[r2SCAN] beta-Si3N4 (space group P63/m) (remark: doubtful: it includes the strain energy of another functional's geometry): formation energy from the elements = -1.22 eV per atom; vs experimental value: formation enthalpy = -1.226 eV/atom (powder, 298.15 K, fluorine combustion calorimetry)
[TPSS] Mn₂AsBr (space group P3m1): electronic density of states at the Fermi level N(EF) = 0.325 states/eV per atom, average Fermi velocity = 1.344 10⁵ m/s, largest on-site spin moment = 3.777 Bohr magnetons
[PBE] ordered In₀.₅Ga₀.₅N (space group P4̄m2), +2% [100] uniaxial strain: E_strained − E_unstrained = 3.176 meV/atom, σ_uniaxial (tensile > 0) = 3.682 GPa
[PBE] MnCrGe (space group Ima2): magnetization M = 0.24 μB/atom
[PET-MAD-S 1.6 (machine-learned potential)] BiSbTe₃, freestanding sheet (remark: without LO-TO splitting): highest optical phonon frequency at Γ = 176 cm^-1
[PBEsol] ordered Ga₀.₇₅Al₀.₂₅As (space group Cm), biaxial ε∥ = -1%, (001) plane: lowest zone-centre optic mode frequency (negative when imaginary) = 57.28 cm^-1
[PBEsol] AlInO₃ (space group R32): formation energy from the elements = -2.32 eV per atom
[SevenNet-l3i5 (machine-learned potential)] Ge₂SiN₄ (space group P2₁/m), +2% [100] uniaxial strain: volume = 12.1 Å^3/atom
[LAK] Zr₂CSi (space group Pmmn), under an applied pressure of 1.5 GPa: density of states N(E) averaged over approximately EF ± 0.2 eV = 0.207 states/eV per atom
[PET-OMAD-S (machine-learned potential)] Li₂ClF (space group P4/mmm), +1.5% [100] uniaxial strain: lowest zone-centre optic mode frequency (negative when imaginary) = -254.9 cm^-1
[revPBE] Nb₄C₃Al (space group P6₃/mmc): density of states N(E) averaged over approximately EF ± 0.4 eV = 0.284 states/eV per atom
[PBEsol] orthorhombic MgSiN₂ (space group Pna2₁), +3% biaxial (010) strain at constant perpendicular cell length: electron band mass = 0.33 m_e
[GLLB-SC] ZrGa₂CaO₆ (space group I4̄2m), under an applied pressure of 5 GPa: theoretical direct gap Eg,dir = 5.566 eV
[HSE06] ordered Sc₀.₂₅Al₀.₂₅In₀.₅N (space group P2/m), biaxial ε∥ = +1%, (001) plane (remark: doubtful: it includes the strain energy of another functional's geometry): E_strained − E_unstrained = 9.918 meV/atom
[MACE-MPA-0 (machine-learned potential)] La2FeAlO6 (space group C2/m): isotropic shear modulus μ (Hill approximation) = 68.90 GPa, isotropic Young's modulus in the Voigt–Reuss–Hill (VRH) scheme = 181.0 GPa, Poisson's ratio from the Hill-averaged bulk and shear moduli = 0.314, polycrystalline P-wave velocity = 6.303 km/s, isotropic aggregate VS = 3.284 km/s, Debye characteristic temperature from elastic data = 479.6 K
[PBEsol] ordered AlAs₀.₅Sb₀.₅ (space group Pmn2₁), using the Ga₂AsSb cell parameters: isotropic shear modulus μ (Hill approximation) = 33.45 GPa, isotropic Young's modulus in the Voigt–Reuss–Hill (VRH) scheme = 85.87 GPa, Poisson's ratio from the Hill-averaged bulk and shear moduli = 0.283, polycrystalline P-wave velocity = 5.212 km/s, isotropic aggregate VS = 2.865 km/s
[r2SCAN] SnSi₆C₃ (space group Cm): length of lattice vector a = 12.68 Å, unit-cell edge length b = 2.892 Å, c-axis lattice parameter = 9.091 Å, crystallographic density Dx = 3.871 g cm⁻³, average distance from each atom to its closest neighbor = 1.937 Å, interaxial angle β in the conventional cell = 123.7 degrees
[PBE] Pt₃P (space group I4̄): density of states N(E) averaged over approximately EF ± 0.4 eV = 0.565 states/eV per atom
[GFN1-xTB (tight binding)] TiSe₂, freestanding sheet: average in-plane Young's modulus Y2D = 36.35 N/m
[PBEsol+SOC] Ti₂ZrN₃ (space group Immm): theoretical Eg = 0.00 eV
[r2SCAN] MoGeC₂ (space group P3m1), +1.5% [0001] uniaxial strain: density of states N(E) averaged over approximately EF ± 0.2 eV = 0.424 states/eV per atom
[PBE] rock-salt PbTe (space group Fm-3m): theoretical direct gap Eg,dir = 0.715 eV; vs experimental value: smallest direct gap = 0.32 eV (rocksalt, 300 K)
[PBEsol] Li4TaBiV2O12 (space group R3), +1.6% biaxial strain in the (0001) plane: lattice strain Δd/d0 of the (0001) planes = -0.831 %
[PBE] hexagonal GaN, -0.5% [112̄0] uniaxial strain: length of lattice vector a = 3.219 Å, c-axis lattice parameter = 5.248 Å, crystallographic density Dx = 5.925 g cm⁻³, average distance from each atom to its closest neighbor = 1.965 Å, shortest Ga–neighbor distance in the first coordination shell = 1.965 Å, maximum first-shell Ga–neighbour separation r_max = 1.975 Å; vs experimental value: unstrained GaN (P63mc): a = 3.18, c = 5.17 Å; unstrained GaN (hexagonal, P63mc): density = 6.1 g/cm³ (293 K)